Calculated properties

Crystal, Space group, lab value, Theory, Result
Ti₂MoCN₂, #156, -, PBEsol, "stiffness matrix element C33 500.2 GPa; stiffness matrix element C44 209.8 GPa; orientationally averaged unscreened plasma frequency 5.856 eV; ħω_p,ab 6.097 eV; Drude ħω_p (c-axis component) 5.342 eV; directionally averaged resistivity–mean free path product 8.031 10⁻¹⁶ Ω m²"
AgAl, R-3m, -, PBEsol, stiffness matrix element C33 190.4 GPa; stiffness matrix element C44 41.86 GPa; Poisson's ratio from the Hill-averaged bulk and shear moduli 0.329; polycrystalline longitudinal sound velocity 4.782 km s⁻¹; aggregate shear-wave velocity VS 2.412 km s⁻¹; θD from elastic constants 317.6 K
2H-copper gallium oxide, #194, -, PBEsol, stiffness matrix element C33 497.7 GPa; stiffness matrix element C44 30.21 GPa; Poisson's ratio from the Hill-averaged bulk and shear moduli 0.336; polycrystalline longitudinal sound velocity 6.320 km s⁻¹; aggregate shear-wave velocity VS 3.145 km s⁻¹; θD from elastic constants 473.3 K
wurtzite cadmium sulphide, -, "C33 94.4 GPa (greenockite, single crystal, 298 K), C44 14.89 GPa (quoted from Bolef et al.), Poisson's ratio 0.38 (hexagonal, 293 K, polycrystal average from single-crystal data), longitudinal speed of sound 4500 m/s (hexagonal, point group 6mm, single crystal, extensional mode), transverse speed of sound 1800 m/s (hexagonal, point group 6mm, single crystal, shear mode), Debye temperature 215 K (hexagonal)", LDA+U, stiffness matrix element C33 104.2 GPa; stiffness matrix element C44 15.61 GPa; Poisson's ratio from the Hill-averaged bulk and shear moduli 0.377; polycrystalline longitudinal sound velocity 4.293 km s⁻¹; aggregate shear-wave velocity VS 1.907 km s⁻¹; θD from elastic constants 221.8 K
rhombohedral gallium fluoride, -, -, PBEsol, stiffness matrix element C33 132.7 GPa; stiffness matrix element C44 66.42 GPa; Poisson's ratio from the Hill-averaged bulk and shear moduli 0.087; polycrystalline longitudinal sound velocity 4.729 km s⁻¹; aggregate shear-wave velocity VS 3.180 km s⁻¹; θD from elastic constants 455.2 K
TaZr₂C₂N, #156, -, r²SCAN, "stiffness matrix element C33 475.9 GPa; stiffness matrix element C44 192.0 GPa; orientationally averaged unscreened plasma frequency 5.008 eV; ħω_p,ab 5.338 eV; Drude ħω_p (c-axis component) 4.272 eV; directionally averaged resistivity–mean free path product 12.73 10⁻¹⁶ Ω m²"
ordered Sc₀.₅Al₀.₅N, #115, -, PBEsol, stiffness matrix element C33 227.1 GPa; stiffness matrix element C44 70.94 GPa; Poisson's ratio from the Hill-averaged bulk and shear moduli 0.345; polycrystalline longitudinal sound velocity 8.553 km s⁻¹; aggregate shear-wave velocity VS 4.163 km s⁻¹; θD from elastic constants 603.8 K
AlB₂N₃, #119, -, PW91, stiffness matrix element C33 595.0 GPa; stiffness matrix element C44 242.1 GPa; Poisson's ratio from the Hill-averaged bulk and shear moduli 0.196; calculated Vickers hardness (empirical relation) 33.56 GPa; polycrystalline longitudinal sound velocity 13.16 km s⁻¹; aggregate shear-wave velocity VS 8.092 km s⁻¹